Calculated properties

Li3Co2CuO6 [C2/m] by LDA+U (remark: doubtful) -> largest local spin magnetic moment μ_spin 2.793 μB
titanium manganese molybdenum oxide TiMnMoO7 [P-1, triclinic] by PBE+U -> largest local spin magnetic moment μ_spin 3.000 μB
β-Cu2P2O7 [C2/m] by vdW-DF -> largest local spin magnetic moment μ_spin 0.560 μB
calcium titanium manganese oxide Ca2Ti2MnO8 [C2/m, monoclinic] by r2SCANh -> largest local spin magnetic moment μ_spin 2.573 μB
CuAlCr4S8 [F-43m], -1.5% biaxial strain in the (001) plane by DFT (PBE) -> largest local spin magnetic moment μ_spin 2.644 μB, E_strained − E_unstrained 3.666 meV/atom, ⟨σ∥⟩ (tension positive) -2.248 GPa [lab value: unstrained CuAlCr4S8 (F-43m): ordered moment 2.2 μB (for Cr, 2 K, powder neutron diffraction)]
Li3V2SbO6 [C2/m, monoclinic] by PBE+U -> largest local spin magnetic moment μ_spin 2.630 μB
scandium nickel antimonide ScNiSb [F-43m, cubic], on the lattice of LuNiSb by DFT (PBE) -> largest local spin magnetic moment μ_spin 0.000 μB
manganese nickel gallium oxide MnNiGaO4 [Imma, orthorhombic] by PBE+U -> largest local spin magnetic moment μ_spin 4.280 μB
VWN2Se2 [P4/mmm, tetragonal], -3% biaxial strain in the (001) plane by r2SCAN+rVV10 -> largest local spin magnetic moment μ_spin 1.400 μB
cobalt nickel titanium oxide CoNiTi2O6 [R3, rhombohedral], +1.5% uniaxial strain along [0001] by DFT (PBE) -> largest local spin magnetic moment μ_spin 2.428 μB
KNa3Ni4F12 [Pm] by r2SCAN meta-GGA -> largest local spin magnetic moment μ_spin 1.730 μB
manganese oxide MnO2 [P42nm, tetragonal] by mBJ -> largest local spin magnetic moment μ_spin 2.528 μB [lab value: MnO2 (P42/mnm): ordered moment 2.34 μB (for Mn)]